barium lanthanum protactinium oxide (Ba$_{2}$LaPaO$_{6}$) (P2$_{1}$/c) by r2SCAN -> distance to the next valence band 0.00 eV
Y$_{3}$Pd$_{2}$Ga$_{9}$ intermetallic (Immm) by r2SCAN -> electrons per atom (filled shells, Y 4d) 2.1, band centre from the Fermi level (filled shells, Y 4d) -2.94 eV, electrons per atom (filled shells, Pd 4d) 9.3, band centre from the Fermi level (filled shells, Pd 4d) -3.91 eV, electrons per atom (filled shells, Ga 4s) 1.0, band centre from the Fermi level (filled shells, Ga 4s) -7.45 eV
ScMn2BC (Cmcm) by r2SCAN -> interband ε2 (3 eV) 16, interband ε2 (5 eV) 9.9
URh2Si2 (I4/mmm) by r2SCAN -> interband ε2 (3 eV) 13, interband ε2 (5 eV) 9.1
Mg$_{4}$In$_{3}$Al intermetallic (P4/mmm) by r2SCAN -> wavelength (dip in reflectance) 670 nm, reflectance (dip in reflectance) 72 %
Pd$_{8}$InGa$_{2}$ intermetallic (Immm) by r2SCAN -> mean Bader basin volume (Pd) 16.7 Å³, mean Bader basin volume (In) 14.4 Å³, mean Bader basin volume (Ga) 11.6 Å³
Y$_{6}$SeS$_{5}$ (C2/m) by HSE06 -> calculated band gap 0.00 eV
Ge$_{3}$TeSe$_{2}$ (P2$_{1}$/m) by r²SCAN+rVV10 shifted to the HSE06 gap -> calculated onset above band gap 0.79 eV, onset of direct absorption at 10 per μm 1.65 eV, direct absorption at 589 nm 27 per μm, efficiency of an ideal solar cell 0.5 μm thick by direct absorption 8.0 %
FeInZrS3 (Cmcm) by r2SCAN -> nearest neighbours (Fe–S) 2.29 Å, nearest neighbours (Zr–S) 2.60 Å, nearest neighbours (In–S) 3.14 Å
Pb5Ga3F19 (I4cm) by r2SCAN -> electrons per atom (filled shells, Pb 6s) 1.9, band centre from the valence band top (filled shells, Pb 6s) -4.26 eV, electrons per atom (filled shells, Pb 6p) 0.6, band centre from the valence band top (filled shells, Pb 6p) -3.22 eV, electrons per atom (filled shells, Ga 4s) 0.4, band centre from the valence band top (filled shells, Ga 4s) -6.14 eV
IrPt$_{2}$Cu intermetallic (R$\bar{3}$m) by r2SCAN -> interband ε2 (3 eV) 12, interband ε2 (5 eV) 5.0
Na<sub>2</sub>Sc<sub>2</sub>Te<sub>6</sub>U (C2/m, monoclinic) by r²SCAN+rVV10 -> energy of formation -1.27 eV/atom
cesium lead tantalum chloride (Cs$_{2}$PbTa$_{6}$Cl$_{18}$) (R$\bar{3}$) by HSE06 -> calculated least direct gap 2.01 eV, calculated band gap with spin-orbit coupling 1.72 eV, calculated least direct gap with spin-orbit coupling 1.83 eV
strontium silver aluminum silicide (Sr$_{2}$Ag$_{3}$Al$_{4}$Si) (P$\bar{4}$m2) by r2SCAN -> field gradient Vzz (Sr) 2.93 ×10²¹ V/m², field gradient's asymmetry (Sr) 0.83, quadrupole coupling size (Sr) 21.6 MHz, highest NQR line (Sr) 3.39 MHz, field gradient Vzz (Si) -3.15 ×10²¹ V/m², field gradient's asymmetry (Si) 0.00
zirconium cobalt germanide (ZrCoGe) (Pnma) by r2SCAN -> Curie Weiss temperature 269 K
Y6IrZn5 (Cmmm) by r2SCAN -> electrons per atom (filled shells, Y 4d) 2.4, band centre from the Fermi level (filled shells, Y 4d) -1.96 eV, electrons per atom (filled shells, Ir 5d) 8.1, band centre from the Fermi level (filled shells, Ir 5d) -2.63 eV, electrons per atom (filled shells, Zn 3d) 9.9, band centre from the Fermi level (filled shells, Zn 3d) -7.27 eV
barium strontium titanium oxide (BaSr$_{2}$Ti$_{2}$O$_{7}$) (I4/mmm) by GW (G₀W₀@r²SCAN) -> calculated least direct gap 3.90 eV, quasiparticle weight at valence top 0.73, quasiparticle weight at conduction bottom 0.75, calculated band gap with spin-orbit coupling 3.66 eV, calculated least direct gap with spin-orbit coupling 3.87 eV
C$_{10}$H$_{20}$CuN$_{2}$O$_{4}$ (P1) by r²SCAN+rVV10 -> effective density of valence states at 300 K 3.2e+20 per cm³, distance to the next valence band of its spin 0.97 eV, distance to the valence top of the other spin 0.63 eV
Y$_{3}$Ir$_{2}$PtSn$_{3}$ intermetallic (P$\bar{6}$2m) by r2SCAN -> plasma frequency 3.72 eV, rms Fermi velocity 5.17 ×10⁵ m/s, resistivity times mean free path 19.7 ×10⁻¹⁶ Ω m², lowest plasma frequency 2.63 eV, highest plasma frequency 5.25 eV, resistivity times mean free path along best axis 9.90 ×10⁻¹⁶ Ω m²
calcium manganese copper germanide (Ca$_{2}$MnCu$_{3}$Ge$_{4}$) (P$\bar{4}$m2) by r2SCAN -> magnetisation 0.22 T, spin polarisation at Fermi level 22 %
barium silver titanium oxide (BaAg$_{2}$TiO$_{4}$) (I222) by r2SCAN -> nearest neighbours (Ti–O) 1.83 Å, nearest neighbours (Ag–O) 2.21 Å, nearest neighbours (Ba–O) 2.87 Å
AuIn6Sn2 (P-62m) by r2SCAN -> mean interband ε2 from 800 to 2500 nm 85
La4RhPtAu2 (P2/m) by r2SCAN -> electrons per atom (filled shells, La 5d) 2.0, band centre from the Fermi level (filled shells, La 5d) -2.50 eV, electrons per atom (filled shells, La 4f) 0.2, band centre from the Fermi level (filled shells, La 4f) -2.34 eV, electrons per atom (filled shells, Rh 4d) 8.4, band centre from the Fermi level (filled shells, Rh 4d) -2.50 eV
RhSbS (Pbca), 121Sb Mössbauer spectrum by r2SCAN -> isomer shift against InSb (Sb) -0.20 mm/s, quadrupole coupling (Sb) -16.05 mm/s, field gradient Vzz (Sb) 36.6 ×10²¹ V/m², field gradient's asymmetry (Sb) 0.10
strontium ruthenium germanide (SrRu$_{4}$Ge$_{6}$) (I$\bar{4}$2m) by r2SCAN -> resistivity times mean free path along worst axis 113 ×10⁻¹⁶ Ω m²
nickel zirconium telluride (NiZr$_{2}$Te$_{4}$) (Cm) by r²SCAN+rVV10 -> mean Bader charge (Ni) -0.12 e, mean Bader charge (Zr) 1.69 e, mean Bader charge (Te) -0.81 e
nickel palladium antimonide (NiPdSb) (P4/nmm) by r2SCAN -> resistivity times mean free path along worst axis 14.2 ×10⁻¹⁶ Ω m²
thallium lutetium telluride (TlLuTe$_{2}$) (R$\bar{3}$m) by r²SCAN+rVV10 -> distance to the next valence band 0.90 eV
MgPdAuZn intermetallic (F$\bar{4}$3m) by r2SCAN -> shear modulus 26.5 GPa, Young's modulus 74.1 GPa, Poisson ratio 0.40, density 10.5 g/cm³, hydrostatic bulk modulus 122 GPa, universal anisotropy index 13
bismuth chromium tungsten oxide (BiCrWO$_{6}$) (P4$_{2}$nm) by r²SCAN+SOC -> orbital moments (spins along c, Cr) -0.036 μB, orbital moments (spins along c, W) -0.001 μB, orbital moments (spins along a, Cr) -0.039 μB, orbital moments (spins along a, W) -0.004 μB
vacancy-ordered double perovskite rubidium hexabromopalladate(IV) (Fm$\bar{3}$m) by r²SCAN+rVV10 -> volume 30.4 Å³/atom; vs measured: volume = 27.94 Å³/atom (diffraction)
vanadium ruthenium germanide (V$_{12}$RuGe$_{3}$) (Pmmm) by r2SCAN -> width of hyperbolic range 0.00 eV, mean interband ε2 from 800 to 2500 nm 65